formula & symmetry & system & theory & remark & result & expt. \\
\hline
Al3P2As & I-4m2 & +1% (001) biaxial strain & GFN1-xTB (tight binding) & - & strain energy 1.250 meV per atom; avg. in-plane stress (+ = tension) 0.914 GPa & - \\
cadmium selenide & R3m & - & r2SCAN & - & V/N 29 Å3/atom & CdSe (P63mc): volume = 28.05 Å³/atom (diffraction) \\
ordered Ba0.5Sr0.5NbO3 & Fm-3m & at p = 10 GPa & PBEsol & - & V/N 13 Å3/atom & - \\
Sc3Ni2Zn & P4/mmm & - & HSE06 & - & V/N 17 Å3/atom & - \\
Lu2B & Fm-3m & - & HSE03 & without LO-TO splitting & highest-frequency Γ mode without LO–TO splitting 365 cm⁻¹ & - \\
ordered PbSi0.5Ge0.5C & P3m1 & - & HSE06 & - & near-Fermi-level density of states (DOS, window half-width ≈ 0.4 eV) 0.204 states/eV per atom; highest phonon frequency at q = 0 for the cell used in the calculation 673.9 cm⁻¹ & - \\
TaHfMo2P4 & Pmm2 & - & HSE06 & - & theoretical E_gap 0.0 eV & - \\
ordered BaSn0.5Ge0.5 & C2 & - & r2SCAN & - & V/N 37 Å3/atom & - \\